DFT results

With a Pourbaix diagram (r2SCAN, with tabulated energies of ions and oxides), we obtain for PdSb2 in Pa-3 a fraction of atoms, not counting oxygen and hydrogen, that pass into solution or the gas phase at pH 1 and a potential of 0.8 V of 0.0 %, a volume ratio of oxygen-containing solid products to the parent phase at pH 1 and 0.8 V of 1.5 and a ΔG_pbx (pH 1, 0.8 V) of 1.28 eV atom⁻¹.
Calculations on Pt5SbTe4 in R3m with a Pourbaix diagram (r2SCAN, with tabulated energies of ions and oxides) yield a fraction of atoms, not counting oxygen and hydrogen, that pass into solution or the gas phase at pH 1 and a potential of 0.8 V of 40 %, a volume ratio of oxygen-containing solid products to the parent phase at pH 1 and 0.8 V of 0.2 and a ΔG_pbx (pH 1, 0.8 V) of 0.48 eV atom⁻¹.